| crystal | space group | expt. | method | result |
|---|---|---|---|---|
| Ag<sub>2</sub>CuAsS<sub>4</sub> | I-42m | - | HISS | calculated smallest direct gap 1.948 eV; hole mass (harmonic mean over directions) 0.432 m_e |
| Mg<sub>2</sub>Zn<sub>2</sub>STe<sub>2</sub>Se | Pm | - | HSE | calculated smallest direct gap 1.823 eV; hole mass (harmonic mean over directions) 0.356 m_e |
| HfSi<sub>2</sub>GeO<sub>8</sub> | Cmm2 | - | HSE | calculated smallest direct gap 4.650 eV |
| molybdenum ditelluride (MoTe<sub>2</sub>) | P-6m2 | MoTe2 (P63/mmc): smallest direct gap 1.03 eV (room-temperature photoluminescence) | revPBE0 | calculated smallest direct gap 2.229 eV |